Calculated properties

ZnGa2O4 in Fd-3m, no. 227, temperature: 300; Boltzmann equation in PET-MAD, on a structure that the potential relaxed and DFT didn't; orientationally averaged κ_ph at T = 300 K from the BTE with MLIP force constants: 21.06 W/mK; maximum directional lattice thermal conductivity κ_lat at T = 300 K (BTE with MLIP force constants): 21.06 W/mK; phonon thermal conductivity κ_ph in the direction where it is lowest, from the Boltzmann equation with an ML potential at 300 K: 21.06 W/mK; lattice thermal conductivity anisotropy ratio κ_max/κ_min at 300 K (BTE, machine-learned potential): 1.00; κ_L,avg (300 K, isotopically pure, BTE, MLIP): 21.51 W/mK; phonon ⟨Γ/ω⟩ at 300 K (MLIP, BTE): 1.61 % [observed: thermal conductivity 22.1 W/(m K) (single crystal, 295 K, laser flash diffusivity)]
Ag2MgGeS4 in I-4, no. 82, temperature: 300; Boltzmann equation in PET-MAD, on a structure that the potential relaxed and DFT didn't; orientationally averaged κ_ph at T = 300 K from the BTE with MLIP force constants: 0.72 W/mK; maximum directional lattice thermal conductivity κ_lat at T = 300 K (BTE with MLIP force constants): 0.75 W/mK; phonon thermal conductivity κ_ph in the direction where it is lowest, from the Boltzmann equation with an ML potential at 300 K: 0.67 W/mK; lattice thermal conductivity anisotropy ratio κ_max/κ_min at 300 K (BTE, machine-learned potential): 1.11; κ_L,avg (300 K, isotopically pure, BTE, MLIP): 0.73 W/mK; phonon ⟨Γ/ω⟩ at 300 K (MLIP, BTE): 5.43 %
SnS in Pnma, no. 62, temperature: 300; Boltzmann equation in PET-MAD, on a structure that the potential relaxed and DFT didn't; orientationally averaged κ_ph at T = 300 K from the BTE with MLIP force constants: 2.27 W/mK; maximum directional lattice thermal conductivity κ_lat at T = 300 K (BTE with MLIP force constants): 4.04 W/mK; phonon thermal conductivity κ_ph in the direction where it is lowest, from the Boltzmann equation with an ML potential at 300 K: 0.96 W/mK; lattice thermal conductivity anisotropy ratio κ_max/κ_min at 300 K (BTE, machine-learned potential): 4.21; κ_L,avg (300 K, isotopically pure, BTE, MLIP): 2.31 W/mK; phonon ⟨Γ/ω⟩ at 300 K (MLIP, BTE): 2.42 % [observed: thermal conductivity 1.918 W/(m K) (polycrystal, 99% dense, 323 K, total conductivity from thermal diffusivity)]
normal spinel MgAl2O4, temperature: 300; Boltzmann equation in PET-MAD, on a structure that the potential relaxed and DFT didn't; orientationally averaged κ_ph at T = 300 K from the BTE with MLIP force constants: 33.57 W/mK; maximum directional lattice thermal conductivity κ_lat at T = 300 K (BTE with MLIP force constants): 33.57 W/mK; phonon thermal conductivity κ_ph in the direction where it is lowest, from the Boltzmann equation with an ML potential at 300 K: 33.57 W/mK; lattice thermal conductivity anisotropy ratio κ_max/κ_min at 300 K (BTE, machine-learned potential): 1.00; κ_L,avg (300 K, isotopically pure, BTE, MLIP): 34.02 W/mK; phonon ⟨Γ/ω⟩ at 300 K (MLIP, BTE): 0.79 % [observed: thermal conductivity 15.1 W/(m K) (spinel, ceramic)]
CdIn2Se4 in I-42m, temperature: 300; Boltzmann equation in PET-MAD, on a structure that the potential relaxed and DFT didn't; orientationally averaged κ_ph at T = 300 K from the BTE with MLIP force constants: 4.20 W/mK; maximum directional lattice thermal conductivity κ_lat at T = 300 K (BTE with MLIP force constants): 4.50 W/mK; phonon thermal conductivity κ_ph in the direction where it is lowest, from the Boltzmann equation with an ML potential at 300 K: 3.59 W/mK; lattice thermal conductivity anisotropy ratio κ_max/κ_min at 300 K (BTE, machine-learned potential): 1.25; κ_L,avg (300 K, isotopically pure, BTE, MLIP): 4.27 W/mK; phonon ⟨Γ/ω⟩ at 300 K (MLIP, BTE): 1.09 %
Ge2Se3 in R-3m, no. 166, temperature: 300, grain: 20; Boltzmann equation in PET-MAD, on a structure that the potential relaxed and DFT didn't (remark: without scattering by electrons; metallic, and in good metals electrons carry most of the heat; the lattice part leaves out scattering by electrons, so may be too high); orientationally averaged κ_ph at T = 300 K from the BTE with MLIP force constants: 3.08 W/mK; κ_L,avg (300 K, isotopically pure, BTE, MLIP): 3.13 W/mK; direction-averaged κ_L for 20 nm grains at 300 K from the phonon BTE with an MLIP: 1.77 W/mK
Ag2CdSiTe4 in I-42m, no. 121, temperature: 300; Boltzmann equation in PET-MAD, on a structure that the potential relaxed and DFT didn't; orientationally averaged κ_ph at T = 300 K from the BTE with MLIP force constants: 1.36 W/mK; maximum directional lattice thermal conductivity κ_lat at T = 300 K (BTE with MLIP force constants): 1.37 W/mK; phonon thermal conductivity κ_ph in the direction where it is lowest, from the Boltzmann equation with an ML potential at 300 K: 1.33 W/mK; lattice thermal conductivity anisotropy ratio κ_max/κ_min at 300 K (BTE, machine-learned potential): 1.03; κ_L,avg (300 K, isotopically pure, BTE, MLIP): 1.38 W/mK; phonon ⟨Γ/ω⟩ at 300 K (MLIP, BTE): 3.80 %
ZnAl10O16 in R3m, temperature: 300; Boltzmann equation in PET-MAD, on a structure that the potential relaxed and DFT didn't; orientationally averaged κ_ph at T = 300 K from the BTE with MLIP force constants: 18.87 W/mK; maximum directional lattice thermal conductivity κ_lat at T = 300 K (BTE with MLIP force constants): 20.65 W/mK; phonon thermal conductivity κ_ph in the direction where it is lowest, from the Boltzmann equation with an ML potential at 300 K: 15.31 W/mK; lattice thermal conductivity anisotropy ratio κ_max/κ_min at 300 K (BTE, machine-learned potential): 1.35; κ_L,avg (300 K, isotopically pure, BTE, MLIP): 19.34 W/mK; phonon ⟨Γ/ω⟩ at 300 K (MLIP, BTE): 0.83 %
Lu3AlO6 in R-3, temperature: 300, grain: 20; Boltzmann equation in PET-MAD, on a structure that the potential relaxed and DFT didn't; orientationally averaged κ_ph at T = 300 K from the BTE with MLIP force constants: 9.59 W/mK; maximum directional lattice thermal conductivity κ_lat at T = 300 K (BTE with MLIP force constants): 9.97 W/mK; phonon thermal conductivity κ_ph in the direction where it is lowest, from the Boltzmann equation with an ML potential at 300 K: 8.85 W/mK; lattice thermal conductivity anisotropy ratio κ_max/κ_min at 300 K (BTE, machine-learned potential): 1.13; κ_L,avg (300 K, isotopically pure, BTE, MLIP): 9.59 W/mK; phonon ⟨Γ/ω⟩ at 300 K (MLIP, BTE): 1.73 %
PbO2 in P42/mnm, no. 136, temperature: 300; Boltzmann equation in PET-MAD, on a structure that the potential relaxed and DFT didn't; orientationally averaged κ_ph at T = 300 K from the BTE with MLIP force constants: 13.22 W/mK; maximum directional lattice thermal conductivity κ_lat at T = 300 K (BTE with MLIP force constants): 15.64 W/mK; phonon thermal conductivity κ_ph in the direction where it is lowest, from the Boltzmann equation with an ML potential at 300 K: 12.00 W/mK; lattice thermal conductivity anisotropy ratio κ_max/κ_min at 300 K (BTE, machine-learned potential): 1.30; κ_L,avg (300 K, isotopically pure, BTE, MLIP): 13.24 W/mK; phonon ⟨Γ/ω⟩ at 300 K (MLIP, BTE): 1.86 %
Ca3Ga2Ge3O12 in Ia-3d, no. 230, temperature: 300; Boltzmann equation in PET-MAD, on a structure that the potential relaxed and DFT didn't; orientationally averaged κ_ph at T = 300 K from the BTE with MLIP force constants: 7.35 W/mK; maximum directional lattice thermal conductivity κ_lat at T = 300 K (BTE with MLIP force constants): 7.35 W/mK; phonon thermal conductivity κ_ph in the direction where it is lowest, from the Boltzmann equation with an ML potential at 300 K: 7.35 W/mK; lattice thermal conductivity anisotropy ratio κ_max/κ_min at 300 K (BTE, machine-learned potential): 1.00; κ_L,avg (300 K, isotopically pure, BTE, MLIP): 7.41 W/mK; phonon ⟨Γ/ω⟩ at 300 K (MLIP, BTE): 1.40 %
LiGaGeO4 in Imma, no. 74, temperature: 300; Boltzmann equation in PET-OMat, on a structure that the potential relaxed and DFT didn't; orientationally averaged κ_ph at T = 300 K from the BTE with MLIP force constants: 12.57 W/mK; maximum directional lattice thermal conductivity κ_lat at T = 300 K (BTE with MLIP force constants): 13.11 W/mK; phonon thermal conductivity κ_ph in the direction where it is lowest, from the Boltzmann equation with an ML potential at 300 K: 11.75 W/mK; lattice thermal conductivity anisotropy ratio κ_max/κ_min at 300 K (BTE, machine-learned potential): 1.12; κ_L,avg (300 K, isotopically pure, BTE, MLIP): 12.84 W/mK; phonon ⟨Γ/ω⟩ at 300 K (MLIP, BTE): 1.60 %
ZnGa2Se4 in I-4, temperature: 300; Boltzmann equation in PET-MAD, on a structure that the potential relaxed and DFT didn't; orientationally averaged κ_ph at T = 300 K from the BTE with MLIP force constants: 8.47 W/mK; maximum directional lattice thermal conductivity κ_lat at T = 300 K (BTE with MLIP force constants): 10.00 W/mK; phonon thermal conductivity κ_ph in the direction where it is lowest, from the Boltzmann equation with an ML potential at 300 K: 7.70 W/mK; lattice thermal conductivity anisotropy ratio κ_max/κ_min at 300 K (BTE, machine-learned potential): 1.30; κ_L,avg (300 K, isotopically pure, BTE, MLIP): 8.75 W/mK; phonon ⟨Γ/ω⟩ at 300 K (MLIP, BTE): 0.71 %
ZnGaAsS in R3m, no. 160, temperature: 300, grain: 20; Boltzmann equation in PET-MAD, on a structure that the potential relaxed and DFT didn't; orientationally averaged κ_ph at T = 300 K from the BTE with MLIP force constants: 19.44 W/mK; maximum directional lattice thermal conductivity κ_lat at T = 300 K (BTE with MLIP force constants): 19.46 W/mK; phonon thermal conductivity κ_ph in the direction where it is lowest, from the Boltzmann equation with an ML potential at 300 K: 19.42 W/mK; lattice thermal conductivity anisotropy ratio κ_max/κ_min at 300 K (BTE, machine-learned potential): 1.00; κ_L,avg (300 K, isotopically pure, BTE, MLIP): 20.02 W/mK; phonon ⟨Γ/ω⟩ at 300 K (MLIP, BTE): 1.32 %
Hf2(CN2)N2 in P-3m1, no. 164, temperature: 300; Boltzmann equation in PET-MAD, on a structure that the potential relaxed and DFT didn't; orientationally averaged κ_ph at T = 300 K from the BTE with MLIP force constants: 4.40 W/mK; maximum directional lattice thermal conductivity κ_lat at T = 300 K (BTE with MLIP force constants): 4.46 W/mK; phonon thermal conductivity κ_ph in the direction where it is lowest, from the Boltzmann equation with an ML potential at 300 K: 4.37 W/mK; lattice thermal conductivity anisotropy ratio κ_max/κ_min at 300 K (BTE, machine-learned potential): 1.02; κ_L,avg (300 K, isotopically pure, BTE, MLIP): 4.43 W/mK; phonon ⟨Γ/ω⟩ at 300 K (MLIP, BTE): 3.24 %
Sr3CaO4 in Cmmm, temperature: 300, grain: 20; Boltzmann equation in PET-MAD, on a structure that the potential relaxed and DFT didn't; orientationally averaged κ_ph at T = 300 K from the BTE with MLIP force constants: 6.55 W/mK; maximum directional lattice thermal conductivity κ_lat at T = 300 K (BTE with MLIP force constants): 6.72 W/mK; phonon thermal conductivity κ_ph in the direction where it is lowest, from the Boltzmann equation with an ML potential at 300 K: 6.38 W/mK; lattice thermal conductivity anisotropy ratio κ_max/κ_min at 300 K (BTE, machine-learned potential): 1.05; κ_L,avg (300 K, isotopically pure, BTE, MLIP): 6.57 W/mK; phonon ⟨Γ/ω⟩ at 300 K (MLIP, BTE): 3.30 %
Zn2GeSiP4 in I-4, no. 82, temperature: 300; Boltzmann equation in PET-MAD, on a structure that the potential relaxed and DFT didn't; orientationally averaged κ_ph at T = 300 K from the BTE with MLIP force constants: 28.48 W/mK; maximum directional lattice thermal conductivity κ_lat at T = 300 K (BTE with MLIP force constants): 28.65 W/mK; phonon thermal conductivity κ_ph in the direction where it is lowest, from the Boltzmann equation with an ML potential at 300 K: 28.13 W/mK; lattice thermal conductivity anisotropy ratio κ_max/κ_min at 300 K (BTE, machine-learned potential): 1.02; κ_L,avg (300 K, isotopically pure, BTE, MLIP): 29.67 W/mK; phonon ⟨Γ/ω⟩ at 300 K (MLIP, BTE): 0.81 %
ZnS in F-43m, temperature: 300, grain: 20; Boltzmann equation in PET-MAD, on a structure that the potential relaxed and DFT didn't; orientationally averaged κ_ph at T = 300 K from the BTE with MLIP force constants: 45.56 W/mK; maximum directional lattice thermal conductivity κ_lat at T = 300 K (BTE with MLIP force constants): 45.56 W/mK; phonon thermal conductivity κ_ph in the direction where it is lowest, from the Boltzmann equation with an ML potential at 300 K: 45.56 W/mK; lattice thermal conductivity anisotropy ratio κ_max/κ_min at 300 K (BTE, machine-learned potential): 1.00; κ_L,avg (300 K, isotopically pure, BTE, MLIP): 52.52 W/mK; phonon ⟨Γ/ω⟩ at 300 K (MLIP, BTE): 1.84 % [observed: thermal conductivity 0.27 W/(cm K), or 27 W/(m K) (cubic, 300 K)]
Mg2ZnS3 in Cmc21, no. 36, temperature: 300; Boltzmann equation in PET-MAD, on a structure that the potential relaxed and DFT didn't; orientationally averaged κ_ph at T = 300 K from the BTE with MLIP force constants: 15.44 W/mK; maximum directional lattice thermal conductivity κ_lat at T = 300 K (BTE with MLIP force constants): 16.88 W/mK; phonon thermal conductivity κ_ph in the direction where it is lowest, from the Boltzmann equation with an ML potential at 300 K: 14.48 W/mK; lattice thermal conductivity anisotropy ratio κ_max/κ_min at 300 K (BTE, machine-learned potential): 1.17; κ_L,avg (300 K, isotopically pure, BTE, MLIP): 16.22 W/mK; phonon ⟨Γ/ω⟩ at 300 K (MLIP, BTE): 0.79 %
Gd2H4S in R-3m, temperature: 300; Boltzmann equation in PET-OMat, on a structure that the potential relaxed and DFT didn't (remark: without scattering by spins); orientationally averaged κ_ph at T = 300 K from the BTE with MLIP force constants: 14.70 W/mK; maximum directional lattice thermal conductivity κ_lat at T = 300 K (BTE with MLIP force constants): 15.84 W/mK; phonon thermal conductivity κ_ph in the direction where it is lowest, from the Boltzmann equation with an ML potential at 300 K: 12.41 W/mK; lattice thermal conductivity anisotropy ratio κ_max/κ_min at 300 K (BTE, machine-learned potential): 1.28; κ_L,avg (300 K, isotopically pure, BTE, MLIP): 15.38 W/mK; lattice contribution to the a-axis thermal conductivity at 300 K (MLFF + BTE): 15.84 W/mK
Cu2ZnGeTe4 in I-4, no. 82, temperature: 300; Boltzmann equation in PET-MAD, on a structure that the potential relaxed and DFT didn't; orientationally averaged κ_ph at T = 300 K from the BTE with MLIP force constants: 9.99 W/mK; maximum directional lattice thermal conductivity κ_lat at T = 300 K (BTE with MLIP force constants): 10.13 W/mK; phonon thermal conductivity κ_ph in the direction where it is lowest, from the Boltzmann equation with an ML potential at 300 K: 9.72 W/mK; lattice thermal conductivity anisotropy ratio κ_max/κ_min at 300 K (BTE, machine-learned potential): 1.04; κ_L,avg (300 K, isotopically pure, BTE, MLIP): 10.24 W/mK; phonon ⟨Γ/ω⟩ at 300 K (MLIP, BTE): 1.13 % [observed: thermal conductivity 3.8 W/(m K) (295 K, less the electrons' part, lattice part)]
CuAl3As2Se2 in P-4m2, no. 115, temperature: 300, grain: 20; Boltzmann equation in PET-MAD, on a structure that the potential relaxed and DFT didn't; orientationally averaged κ_ph at T = 300 K from the BTE with MLIP force constants: 10.16 W/mK; maximum directional lattice thermal conductivity κ_lat at T = 300 K (BTE with MLIP force constants): 12.14 W/mK; phonon thermal conductivity κ_ph in the direction where it is lowest, from the Boltzmann equation with an ML potential at 300 K: 6.19 W/mK; lattice thermal conductivity anisotropy ratio κ_max/κ_min at 300 K (BTE, machine-learned potential): 1.96; κ_L,avg (300 K, isotopically pure, BTE, MLIP): 10.29 W/mK; phonon ⟨Γ/ω⟩ at 300 K (MLIP, BTE): 1.08 %
YVO4 in I41/amd, no. 141, temperature: 300, grain: 20; Boltzmann equation in PET-MAD, on a structure that the potential relaxed and DFT didn't; orientationally averaged κ_ph at T = 300 K from the BTE with MLIP force constants: 9.04 W/mK; maximum directional lattice thermal conductivity κ_lat at T = 300 K (BTE with MLIP force constants): 12.71 W/mK; phonon thermal conductivity κ_ph in the direction where it is lowest, from the Boltzmann equation with an ML potential at 300 K: 7.21 W/mK; lattice thermal conductivity anisotropy ratio κ_max/κ_min at 300 K (BTE, machine-learned potential): 1.76; κ_L,avg (300 K, isotopically pure, BTE, MLIP): 9.06 W/mK; phonon ⟨Γ/ω⟩ at 300 K (MLIP, BTE): 1.85 % [observed: thermal conductivity 7 W/(m K) (single crystal, along a, undoped, approximate literature average)]
Ni3TeO6 in Ia-3, temperature: 300; Boltzmann equation in PET-OMat, on a structure that the potential relaxed and DFT didn't; orientationally averaged κ_ph at T = 300 K from the BTE with MLIP force constants: 5.40 W/mK; maximum directional lattice thermal conductivity κ_lat at T = 300 K (BTE with MLIP force constants): 5.40 W/mK; phonon thermal conductivity κ_ph in the direction where it is lowest, from the Boltzmann equation with an ML potential at 300 K: 5.40 W/mK; lattice thermal conductivity anisotropy ratio κ_max/κ_min at 300 K (BTE, machine-learned potential): 1.00; κ_L,avg (300 K, isotopically pure, BTE, MLIP): 5.42 W/mK; phonon ⟨Γ/ω⟩ at 300 K (MLIP, BTE): 3.00 %